We ran GFN1-xTB (tight binding) on alpha-Si3N4 in P31c (-2.25% biaxial strain in the (0001) plane) and found that its strain energy is 12.81 meV/atom and its mean biaxial stress (tension positive) is -8.045 GPa.
Experimentally, BiMgK (P4/nmm) has a band gap of 0.02 eV (single crystal, 5.2 K, scanning tunnelling spectroscopy). We ran DFT-PBE on tetragonal BiMgK in P4/nmm and found that its calculated E_gap is 0.46 eV.
When rhombohedral FeMn3Si4 in R3 is calculated with DFT-r2SCAN, the total magnetic moment per atom is 0.93 μB per atom.
When orthorhombic MoWGeSi3 in Amm2 (+3% uniaxial strain along [100], other dimensions held) is calculated with DFT-PBE (remark: doubtful), the electronic density of states near the Fermi level (within about 0.2 eV) is 0.114 states/eV per atom.
When orthorhombic AlSc2N3 in Immm (-0.5% biaxial strain in the (001) plane) is calculated with PET-OMat-S (machine-learned potential), the cell volume per atom is 10.5 Å3/atom.
Experiment gives TiC (Fm-3m) a longitudinal speed of sound of 10.12 km/s (ceramic, ultrasonic pulse-echo), a transverse speed of sound of 6.1 km/s (ceramic, 96% dense, pulse-echo ultrasonic) and a Debye temperature of 929 K (300 K). When rocksalt TiC is calculated with GFN1-xTB (tight binding), the isotropic aggregate VP is 9.526 km/s, the polycrystalline transverse sound velocity is 5.266 km/s and the Debye temperature from elastic wave velocities is 816.3 K.
When orthorhombic Zr2FeO5 in Cmcm is calculated with DFT-r2SCAN, the total magnetic moment per atom is 0.50 μB per atom.
We ran DFT-PBE on trigonal Al3In3N4P2 in P3m1 and found that its cell volume per atom is 16.3 Å3/atom.
As measured, Cu2Te (phase not stated) has an optical gap of 1.08 eV. When cubic Cu2Te in Fm-3m is calculated with optB86b-vdW, the calculated E_gap is 0.00 eV.
When rhombohedral Al7Ag in R-3m is calculated with EAM (force field), the elastic constant C44 is 25.28 GPa, the VRH Poisson's ratio is 0.354, the isotropic aggregate VP is 5.694 km/s, the polycrystalline transverse sound velocity is 2.708 km/s and the Debye temperature from elastic wave velocities is 355.3 K.
When orthorhombic AlGa3P2Sb2 in Pmm2 is calculated with AM05 (remark: doubtful: the gap is so narrow that the bands may be inverted), the reciprocal of the direction-averaged inverse hole effective mass is 0.110 m_0.
Experimentally, unstrained AlSb (F-43m) has a smallest direct gap of 2.22 eV (300 K, optical). When wurtzite AlSb in P63mc (-0.75% uniaxial strain along [0001]) is calculated with r2SCAN+D3(BJ), the calculated minimum direct band gap is 1.401 eV.